1. Pd$_3$Nb (space group P6$_3$/mmc, #194): r2SCAN V/N 15 Å3/atom; vs observed: Pd3Nb (I4/mmm): volume = 14.90 Å³/atom (diffraction)